- wurtzite ZnSe in P63mc: Stillinger-Weber (force field) (remark: without LO-TO splitting) top zone-centre optical mode 338 cm⁻¹; vs experimental value: ZnSe (zincblende, F-43m): highest zone-centre phonon = 207 cm⁻¹ (Raman scattering)
- Ag3Ga3Sn2 in Pmm2: PET-OMat-S (machine-learned potential) volume per atom 20.8 Å^3/atom
- Li2ThN2 in P-3, at 9 GPa: r2SCAN unit-cell edge length a 6.286 Å, lattice parameter c 5.342 Å, crystallographic density Dx 7.466 g/cm³, mean nearest-neighbor separation 2.040 Å, shortest N nearest-neighbour distance 1.944 Å, longest N–neighbour distance in the first coordination sphere 2.069 Å; vs experimental value: Li2ThN2 (P-3) at ambient pressure: a = 6.398, c = 5.547 Å, density = 6.95 g/cm³ (X-ray density)
- Hf2GeSiO8 in I-4: MACE-MPA-0 (machine-learned potential) (remark: without LO-TO splitting) top zone-centre optical mode 805 cm⁻¹
- BiYO3 in Pmm2: PBE+D3(BJ) directionally averaged hole effective mass (harmonic mean) 1.184 m0
- Cs2Pt3S2Se2 in Fmm2, +2% biaxial strain in the (001) plane: PBEsol unit-cell edge length a 6.639 Å, cell parameter along the b axis 11.32 Å, lattice parameter c 13.40 Å, crystallographic density Dx 7.078 g/cm³, mean nearest-neighbor separation 2.687 Å, shortest Pt nearest-neighbour distance 2.357 Å
- gallium(II) sulfide (GaS) in P6_3/mmc, started as wurtzite: PBE+D4 electronic density of states near the Fermi level (within about 0.2 eV) 0.370 states/eV per atom, mean Fermi velocity ⟨vF⟩ 6.684 10⁵ m/s, total energy with respect to the P63/mmc structure 304.2 meV per atom
- Nb3ZrC2 in Cm: PET-OMat-S (machine-learned potential) min. optical phonon freq. at Γ (imag. as negative) 151.9 cm⁻¹
- Pt2TiCu9 in P4/mmm: PW91 electronic density of states near the Fermi level (within about 0.4 eV) 0.609 states/eV per atom
- AgAu3O2 in R-3m: PBEsol crystallographic density Dx 11.75 g/cm³, mean nearest-neighbor separation 2.065 Å, unit-cell edge length a 6.002 Å, lattice parameter c 9.933 Å, average Au-site bond length (2 nearest neighbors) 2.026 Å
- CsCNS in Pnma, +1.2% shear strain between [010] and [001]: PET-OMAD-S+D3(BJ) (machine-learned potential) total energy per atom referenced to zero strain 0.007 meV per atom, τ_shear 0.011 GPa
- titanium orthosilicate (TiSiO4) in P6_3mc: SevenNet-l3i5 (machine-learned potential) bulk modulus 105 GPa
- Hf4S7Se in P3m1: PBE+D3(BJ) crystallographic density Dx 6.440 g/cm³, mean nearest-neighbor separation 2.547 Å, unit-cell edge length a 3.614 Å, lattice parameter c 23.20 Å, average Hf-site bond length (6 nearest neighbors) 2.552 Å
- CuC5N3H4S in P2_1, at 6 GPa: PBE+D3(BJ) volume per atom 9.4 Å^3/atom; vs experimental value: CuC5N3H4S (P21) at ambient pressure: volume = 12.08 Å³/atom (293 K, diffraction)
- CSi3 in P3m1: GFN1-xTB (tight binding) volume per atom 16.3 Å^3/atom
- TaMoAs2Cl2 in Cm: PBE+D3(BJ) shortest Cl nearest-neighbour distance 2.439 Å, longest Cl–neighbour distance in the first coordination sphere 2.497 Å
- Pt2Ni2GeSi3 in Pm: PET-OMat-S (machine-learned potential) min. optical phonon freq. at Γ (imag. as negative) 82.68 cm⁻¹
- TiVGe2Si2 in F222, +1.6% uniaxial strain along [100]: PBE volume per atom 14.6 Å^3/atom
- Cd2ReC2 in Imm2: WC electronic density of states near the Fermi level (within about 0.2 eV) 0.389 states/eV per atom
- barium (Ba) in Im-3m: PET-OMAD-S (machine-learned potential) bulk modulus 7 GPa; vs experimental value: bulk modulus = 9.3 GPa (quoted experiment)
- BaSrZrTiO6 in Pmm2, +1.5% biaxial strain in the (001) plane: r2SCAN (remark: doubtful) me* 1.81 m0
- Ba2HfZrO6 in Fm-3m: PBEsol volume per atom 14.5 Å^3/atom
- Ag3Cu3Al2 in R-3m, -3.6% biaxial strain in the (0001) plane, other dimensions held: PBEsol (remark: doubtful) total energy per atom referenced to zero strain 40.93 meV per atom
- yttrium niobate (YNbO4) in P-4m2: HSE06@PBE computed energy band gap 3.87 eV; vs experimental value: YNbO4 (C2/c): band gap = 4.1 eV (powder, absorption edge and luminescence excitation)